Simulation summary

## ordered Ba0.5Sr0.5FI in #166, Rb_Ba center, 1 of 4 replaced
PBEsol results
lattice constant a: 4.179 Å
lattice constant c: 36.94 Å
mean distance from the doped site to its 6 nearest neighbours: 3.400 Å
change in volume per atom: -1.739 %

## HfSnS4 in C2/m, Al substituting for Sn, 16.7% Al
PBE+D3(BJ) results
lattice constant a: 12.86 Å
lattice constant b: 3.612 Å
lattice constant c: 6.337 Å
mean distance from the doped site to its 6 nearest neighbours: 2.453 Å
change in volume per atom: -2.683 %

## ordered Ta0.5Nb0.5SSe, nanosheet
PBEsol results
lattice constant a: 3.379 Å
lattice constant b: 5.845 Å
height between the outermost atoms: 3.404 Å

## MgAgY in #157
r2SCAN results
lattice constant a: 7.099 Å
lattice constant c: 4.833 Å

## ordered Al2Hf0.5Ti0.5O5 in #38, N_O center (next to 2 Al and 2 Hf), 10% N-doped
r2SCAN results
lattice constant a: 9.901 Å
lattice constant b: 3.680 Å
lattice constant c: 9.320 Å
mean distance from the doped site to its 4 nearest neighbours: 2.093 Å
change in volume per atom: 0.510 %

## rock-salt ScN in #225, C_N center, 1 of 16 replaced
PBE results
lattice constant a: 4.521 Å
mean distance from the doped site to its 6 nearest neighbours: 2.277 Å
change in volume per atom: 0.757 %

## eta2-CuAl
r2SCAN results
lattice constant a: 11.98 Å
lattice constant b: 4.062 Å
lattice constant c: 6.853 Å
β of the conventional cell: 124.9 °

## L12 AgAu3 in #221
r2SCAN results
lattice constant a: 4.120 Å

## PbNaKN2 in #115
PBE results
lattice constant a: 4.101 Å
lattice constant c: 6.443 Å
density: 4.556 g/cm³
mean distance to the nearest neighbour: 2.466 Å
mean distance from N to its 4 nearest neighbours: 2.355 Å

## ordered MgGe0.5Si0.5O3 in #146
PBE results
lattice constant a: 4.902 Å
lattice constant c: 13.79 Å

## ordered Hg0.25Cd0.75S0.5Se0.5 in #156, Ga_Cd center (next to 4 Se), 1 of 12 replaced
PBEsol results
lattice constant a: 4.225 Å
lattice constant c: 13.77 Å
mean distance from the doped site to its 4 nearest neighbours: 2.479 Å
change in volume per atom: -0.316 %

## Hf3CN2 in P6322
PBEsol results
lattice constant a: 5.455 Å
lattice constant c: 5.423 Å
density: 13.68 g/cm³
mean distance to the nearest neighbour: 2.268 Å
shortest distance between two atoms: 2.268 Å

## δ′-Ti2N
PBE results
lattice constant a: 4.146 Å
lattice constant c: 8.872 Å
measured: a = 4.14, c = 8.805 Å (δ', 298 K, nominal composition, outside single-phase range)

## FeCuBaYO5 in #99
PBEsol results
lattice constant a: 3.852 Å
lattice constant c: 7.541 Å
measured: a = 3.871, c = 7.663 Å (powder XRD)

## gray antimony (Sb)
PBEsol results
lattice constant a: 4.311 Å
lattice constant c: 11.02 Å
density: 6.840 g/cm³
mean distance to the nearest neighbour: 2.922 Å
shortest distance between two atoms: 2.922 Å
measured: a = 4.308 Å (grey, rhombohedral), density = 6.691 g/cm³ (trigonal, single crystal, 298 K)

## BiNbLi2O6 in #148
PBE results
lattice constant a: 5.267 Å
lattice constant c: 14.48 Å
density: 5.896 g/cm³
mean distance to the nearest neighbour: 1.985 Å
shortest distance between two atoms: 1.964 Å

## B2 RuSc in #221
PBEsol results
lattice constant a: 3.169 Å
measured: a = 3.203 Å (CsCl type)

## ordered Hf0.5Ti0.5Sb0.5P0.5 in #186
PBE results
lattice constant a: 3.726 Å
lattice constant c: 12.93 Å

## CoNaF4 in #65
PBEsol results
lattice constant a: 6.890 Å
lattice constant b: 7.138 Å
lattice constant c: 3.123 Å
density: 3.414 g/cm³
mean distance to the nearest neighbour: 1.952 Å
shortest distance between two atoms: 1.816 Å

## Si4GeC3 in #35, Sb_Ge center, -3% biaxial strain in the (110) plane (indexed on the ordered cell), 1 in 4
PBE results
lattice constant a: 6.442 Å
lattice constant b: 6.809 Å
lattice constant c: 4.555 Å
mean distance from the doped site to its 4 nearest neighbours: 2.345 Å
change in volume per atom: 0.839 %

## B2 RuAl, Cu_Ru center, 1 of 16 replaced
PBE results
lattice constant a: 3.002 Å
mean distance from the doped site to its 8 nearest neighbours: 2.648 Å
change in volume per atom: -0.146 %

## RbH2PO4 in #11
PBE results
lattice constant a: 4.937 Å
lattice constant b: 6.256 Å
lattice constant c: 7.617 Å
density: 2.681 g/cm³
mean distance to the nearest neighbour: 1.464 Å
β of the conventional cell: 106.1 °
measured: RbH2PO4 (tetragonal, I-42d): density = 2.8 g/cm³ (single crystal, 298 K)

## ordered CsNaTe0.5S0.5 in #99, Sb_S center, 1 of 4 replaced
PBE results
lattice constant a: 5.205 Å
lattice constant c: 8.381 Å
mean distance from the doped site to its 4 nearest neighbours: 3.229 Å
change in volume per atom: 4.627 %

## ordered In0.2Al0.8Sb in #8
PBE results
lattice constant a: 7.730 Å
lattice constant b: 4.463 Å
lattice constant c: 18.40 Å

## GeSb2S4 in #160, Cl_S center (site 2 of 4), 6.25% Cl-doped
rev-vdW-DF2 results
lattice constant a: 3.862 Å
lattice constant c: 38.38 Å
mean distance from the doped site to its 3 nearest neighbours: 2.872 Å
change in volume per atom: 1.743 %

## rock-salt HfC in Fm-3m, Mn substituting for Hf, 1 in 16
PBE results
lattice constant a: 4.635 Å
mean distance from the doped site to its 6 nearest neighbours: 2.271 Å
change in volume per atom: -1.502 %

## ordered In0.8Al0.2P in #8, Pb_In center (site 2 of 4), 1 of 12 replaced
PBEsol results
lattice constant a: 7.130 Å
lattice constant b: 4.112 Å
lattice constant c: 17.04 Å
mean distance from the doped site to its 4 nearest neighbours: 2.680 Å
change in volume per atom: 1.621 %

## zinc-blende ZnS in #216
PBE results
lattice constant a: 5.434 Å
measured: a = 5.42 Å (β)

## rhombohedral GeSe
rev-vdW-DF2 results
lattice constant a: 3.962 Å
lattice constant c: 10.20 Å
measured: c = 10.01 Å (powder XRD)

## ordered Ge2.5Si0.5N4 in #166
PBEsol results
lattice constant a: 5.779 Å
lattice constant c: 14.13 Å

## ZrHfCO in #160
PBEsol results
lattice constant a: 3.240 Å
lattice constant c: 16.05 Å

## NiCo2Rh in #25, Ru_Co center (next to 6 Co, 2 Ni and 4 Rh), 6.25% Ru-doped
PBE results
lattice constant a: 2.601 Å
lattice constant b: 4.130 Å
lattice constant c: 4.470 Å
mean distance from the doped site to its 12 nearest neighbours: 2.590 Å
change in volume per atom: 0.935 %